First-principles data

* hexagonal Y₃PdIn₅ (space group P6̄2m, no. 189), -0.75% strain applied along the [11̄00] axis: DFT-r2SCAN volume 24 Å³/atom
* L12 AuCu3 (space group Pm-3m): SevenNet-l3i5 (machine-learned potential) bulk modulus B0 147 GPa; vs experimental value: bulk modulus 152 GPa
* cubic Ba₂SrRhSe₆ (space group Fm3̄m, no. 225): DFT-r2SCAN ρ_calc 5.221 g/cm3, mean nearest-neighbour distance 2.746 angstrom, a 10.61 angstrom, average Rh-site bond length (6 nearest neighbors) 2.441 angstrom
* TaGeBi (space group P4/nmm), on the lattice of TaGeSb: SCAN density of states within about 0.2 eV of the Fermi energy 0.283 states/eV per atom